Computed values

Task: estimate the RS-DDH result for YScS4 (space group P-1).
Answer: theoretical band gap 2.61 eV

Task: estimate the r2SCAN+D3(BJ) result for montroydite (HgO) (remark: without LO-TO splitting).
Answer: highest zone-center phonon frequency 592 cm⁻¹

Q: What does HSE06 give for FePbF6 (space group #225)?
A: The net magnetic moment is 0.50 μB per atom.

Task: estimate the LDA result for CrB (space group Cmcm) (remark: without LO-TO splitting).
Answer: highest zone-center phonon frequency 850 cm⁻¹

Task: estimate the r2SCAN result for Ba3Zn2Sb4 (space group #12).
Answer: formation energy -0.93 eV per atom

Q: What does r2SCAN give for Mg3Zn2S3Se2 (space group R3m)?
A: The volume is 22.8 Å³ per atom.

Q: What does HSE06 give for In4AlP4Sb (space group #44) (-0.75% uniaxial strain parallel to [010])?
A: The longest distance from P to its first shell of neighbours is 2.567 Å and the mean transverse strain is 0.203 %.

Q: What does HISS give for TiMo2TaSi4 (space group #25) (+3% uniaxial strain parallel to [010])?
A: The density of states within about 0.2 eV of the Fermi level is 0.287 states/eV per atom, the energy relative to the unstrained cell is 11.98 meV/atom and the uniaxial stress, positive in tension is 9.319 GPa.

Q: What does HSE06 give for Si5C (space group #44)?
A: The formation energy is 0.14 eV per atom.

Task: estimate the PBEsol result for TiNiCu2 (space group #129).
Answer: density of states within about 0.2 eV of the Fermi level 0.497 states/eV per atom, shear modulus (Hill average) 46.59 GPa, Young's modulus (Hill average) 128.1 GPa, elastic constant C11 194.2 GPa, elastic constant C12 185.7 GPa and elastic constant C13 120.2 GPa

Task: estimate the r2SCAN result for MgCd2Zn5Te8 (space group #156) (remark: doubtful: two programs disagree under PBEsol).
Answer: hole mass (harmonic mean over directions) 0.346 m_e

Q: What does optPBE-vdW give for Li2PbGeTe3Se (space group Cm)?
A: The theoretical band gap is 0.67 eV.

Task: estimate the PET-MAD-S 1.6 (machine-learned potential) result for BeHg4S3Te2 (space group R3m).
Answer: lowest optical phonon at the zone centre (negative if imaginary) 17.68 cm⁻¹

Task: estimate the r2SCAN result for ScInS2 (space group R3m).
Answer: formation energy -1.50 eV per atom

Task: estimate the PBEsol result for Cu2NiAl3 (space group #123).
Answer: resistivity times mean free path, ρλ (along c) 12.14 10⁻¹⁶ Ω m²

Task: estimate the rSCAN result for YAuSi (space group #186).
Answer: volume 20.6 Å³ per atom
Measurements on it find a volume of 20.03 Å³/atom (diffraction).